Calculated properties

bcc Fe [Im-3m]
functional: GGA-PBEsol
elastic constant C12: 166.9 GPa
elastic constant C44: 127.2 GPa
largest spin moment on one atom: 2.152 μB
Poisson's ratio (Hill average): 0.297
longitudinal speed of sound in a polycrystal: 6.420 km/s
transverse speed of sound in a polycrystal: 3.449 km/s
experiment: C12 = 146 GPa (α, 298 K), C44 = 116 GPa (α, 298 K), ordered moment = 2.18 μB (for Fe, spin moment, 3d plus 4s, neutron diffraction), Poisson's ratio = 0.29 (α, 298 K), longitudinal speed of sound = 5.85 km/s (polycrystal, 293 K), transverse speed of sound = 3.25 km/s (bcc, 298 K)

Ni
functional: GGA-PBEsol
elastic constant C12: 186.8 GPa
elastic constant C44: 152.4 GPa
largest spin moment on one atom: 0.649 μB
experiment: C12 = 147.3 GPa (fcc), C44 = 125 GPa (single crystal, 300 K), ordered moment = 0.6 μB (fcc, for Ni, 0 K, neutron diffraction)

fcc Co
functional: GGA-PBE
elastic constant C12: 170.4 GPa
elastic constant C44: 143.0 GPa
largest spin moment on one atom: 1.652 μB
experiment: C12 = 160 GPa (298 K), C44 = 92 GPa (298 K); Co (cubic close-packed (fcc), nanocrystalline, Fm-3m): ordered moment = 1.8 μB (film, 21.6 nm, for Co, 300 K, SQUID magnetometry)

Mn3Pd [Pm-3m]
functional: GGA-PBEsol
remark: not the ground state
elastic constant C12: 198.2 GPa
elastic constant C44: 220.8 GPa
largest spin moment on one atom: 0.548 μB
Poisson's ratio (Hill average): 0.245
longitudinal speed of sound in a polycrystal: 7.092 km/s
transverse speed of sound in a polycrystal: 4.123 km/s

Heusler MnNi2Sn [Fm-3m]
functional: GGA-PBEsol
elastic constant C12: 156.1 GPa
elastic constant C44: 91.96 GPa
largest spin moment on one atom: 3.412 μB
Poisson's ratio (Hill average): 0.386

SrFeO2 [P4/mmm]
functional: GGA-PBEsol
elastic constant C12: 64.10 GPa
elastic constant C13: 65.05 GPa
elastic constant C33: 155.6 GPa
elastic constant C44: 69.06 GPa
largest spin moment on one atom: 2.780 μB
Poisson's ratio (Hill average): 0.221
experiment: ordered moment = 3.6 μB (for Fe, 10 K, neutron powder diffraction)

CrZrN2 [P4/mmm]
functional: GGA-PBE
elastic constant C12: 132.9 GPa
elastic constant C13: 100.3 GPa
elastic constant C33: 498.2 GPa
elastic constant C44: 116.5 GPa
largest spin moment on one atom: 2.775 μB
Poisson's ratio (Hill average): 0.233